First-principles data

Formula & Space group & Theory & Remark & Result & expt. \\
\hline
SrCa2Ag & Cmcm & r2SCAN & the magnetic order is undecided & largest site-resolved magnetic moment 0.02 μB; magnetization 0.02 T; spin polarization ratio at the Fermi energy (absolute value) 5 % & - \\
Sc2Ni3 & I4/mmm & r2SCAN & - & largest site-resolved magnetic moment 0.42 μB; magnetization 0.00 T; spin polarization ratio at the Fermi energy (absolute value) 0.00 %; ferromagnetic stabilization energy relative to the lowest competing magnetic order -7 meV per magnetic atom & - \\
Cr3TiN4 & Pm-3m & r2SCAN & - & largest site-resolved magnetic moment 2.31 μB; magnetization 0.43 T; spin polarization ratio at the Fermi energy (absolute value) 15 %; ferromagnetic stabilization energy relative to the lowest competing magnetic order -61 meV per magnetic atom & - \\
Ti6In2O & C2/m & r2SCAN & - & largest site-resolved magnetic moment 0.51 μB; magnetization 0.00 T; spin polarization ratio at the Fermi energy (absolute value) 0.00 %; ferromagnetic stabilization energy relative to the lowest competing magnetic order -19 meV per magnetic atom & - \\
PuB2C & R-3m & r2SCAN & the magnetic order is undecided & largest site-resolved magnetic moment 4.49 μB; magnetization 0.44 T; spin polarization ratio at the Fermi energy (absolute value) 34 %; ferromagnetic stabilization energy relative to the lowest competing magnetic order -42 meV per magnetic atom & - \\
CaLaCrTiO6 & Cm & r2SCAN & - & largest site-resolved magnetic moment 2.32 μB; magnetization 0.00 T; ferromagnetic stabilization energy relative to the lowest competing magnetic order -20 meV per magnetic atom & - \\
MgCoZn & P-4m2 & r2SCAN & the magnetic order is undecided & largest site-resolved magnetic moment 1.80 μB; magnetization 0.42 T; spin polarization ratio at the Fermi energy (absolute value) 37 %; ferromagnetic stabilization energy relative to the lowest competing magnetic order -1 meV per magnetic atom & - \\
Mg2CrNb2O8 & C2/c & r2SCAN & - & largest site-resolved magnetic moment 2.82 μB; magnetization 0.33 T; ferromagnetic stabilization energy relative to the lowest competing magnetic order 1 meV per magnetic atom & - \\
CuMgO2 & Cmme & r2SCAN & - & largest site-resolved magnetic moment 0.55 μB; magnetization 0.00 T; ferromagnetic stabilization energy relative to the lowest competing magnetic order -99 meV per magnetic atom & - \\
Mn5Co6Ga & Cmmm & r2SCAN & - & largest site-resolved magnetic moment 3.02 μB; magnetization 1.70 T; spin polarization ratio at the Fermi energy (absolute value) 86 %; ferromagnetic stabilization energy relative to the lowest competing magnetic order 33 meV per magnetic atom & - \\
BaTbSb & I4/mmm & r2SCAN & 4f moments left out & largest site-resolved magnetic moment 0.34 μB; magnetization 0.09 T; spin polarization ratio at the Fermi energy (absolute value) 51 %; ferromagnetic stabilization energy relative to the lowest competing magnetic order 8 meV per magnetic atom & - \\
Gd2Mn2C3 & C2/m & r2SCAN & the magnetic order is undecided & largest site-resolved magnetic moment 6.97 μB; magnetization 0.00 T; spin polarization ratio at the Fermi energy (absolute value) 0.00 %; ferromagnetic stabilization energy relative to the lowest competing magnetic order -54 meV per magnetic atom & - \\
LiSr3Tl & Pmmn & r²SCAN+rVV10 & the magnetic order is undecided & largest site-resolved magnetic moment 0.03 μB; magnetization 0.03 T; spin polarization ratio at the Fermi energy (absolute value) 14 % & - \\
Ag2FeSiSe4 & Pmn21 & r2SCAN & - & largest site-resolved magnetic moment 3.31 μB; magnetization 0.00 T; ferromagnetic stabilization energy relative to the lowest competing magnetic order -8 meV per magnetic atom & - \\
MnFe4B2P & I4/mcm & r2SCAN & - & largest site-resolved magnetic moment 2.69 μB; magnetization 1.67 T; spin polarization ratio at the Fermi energy (absolute value) 23 %; ferromagnetic stabilization energy relative to the lowest competing magnetic order 25 meV per magnetic atom & MnFe4B2P (alloy, tetragonal Cr5B3 type, I4/mcm): saturation moment per atom = 0.9387 μB (5 K, SQUID magnetometry) \\
Sc2V3O8 & C2/m & r2SCAN & - & largest site-resolved magnetic moment 1.21 μB; magnetization 0.00 T; spin polarization ratio at the Fermi energy (absolute value) 0.00 %; ferromagnetic stabilization energy relative to the lowest competing magnetic order -15 meV per magnetic atom & - \\
cubic NiO & - & HSE06 & - & largest site-resolved magnetic moment 1.68 μB; magnetization 0.00 T; ferromagnetic stabilization energy relative to the lowest competing magnetic order -107 meV per magnetic atom & ordered moment = 2 μB (rock salt, for Ni) \\
CrZrO4 & I41/a & r²SCAN+U & the magnetic order is undecided & largest site-resolved magnetic moment 1.57 μB; magnetization 0.37 T; ferromagnetic stabilization energy relative to the lowest competing magnetic order 0.0 meV per magnetic atom & - \\
SmCrS3 & Pnma & r²SCAN+rVV10 & 4f moments left out & largest site-resolved magnetic moment 2.68 μB; magnetization 0.00 T; ferromagnetic stabilization energy relative to the lowest competing magnetic order -27 meV per magnetic atom & - \\
Dy2AlGe & Amm2 & r2SCAN & 4f moments left out & largest site-resolved magnetic moment 0.10 μB; magnetization 0.00 T; spin polarization ratio at the Fermi energy (absolute value) 0.00 %; ferromagnetic stabilization energy relative to the lowest competing magnetic order -10 meV per magnetic atom & - \\
BaNd2CuO5 & P4/mbm & r²SCAN+U+rVV10 & 4f moments left out; the magnetic order is undecided & largest site-resolved magnetic moment 0.63 μB; magnetization 0.09 T; ferromagnetic stabilization energy relative to the lowest competing magnetic order 0.0 meV per magnetic atom & - \\
LiFe2F6 & P42nm & r²SCAN+U & - & largest site-resolved magnetic moment 4.08 μB; magnetization 0.00 T; ferromagnetic stabilization energy relative to the lowest competing magnetic order -36 meV per magnetic atom & - \\
TbCo4Ga & Cmmm & r2SCAN & 4f moments left out & largest site-resolved magnetic moment 1.87 μB; magnetization 0.00 T; spin polarization ratio at the Fermi energy (absolute value) 0.00 %; ferromagnetic stabilization energy relative to the lowest competing magnetic order -25 meV per magnetic atom & TbCo4Ga (alloy, P6/mmm): saturation moment per atom = 0.6667 μB (4 K, magnetisation to 9 T) \\
Ni4FeS4 & I-42m & r2SCAN & - & largest site-resolved magnetic moment 2.54 μB; magnetization 0.01 T; spin polarization ratio at the Fermi energy (absolute value) 68 %; ferromagnetic stabilization energy relative to the lowest competing magnetic order 29 meV per magnetic atom & - \\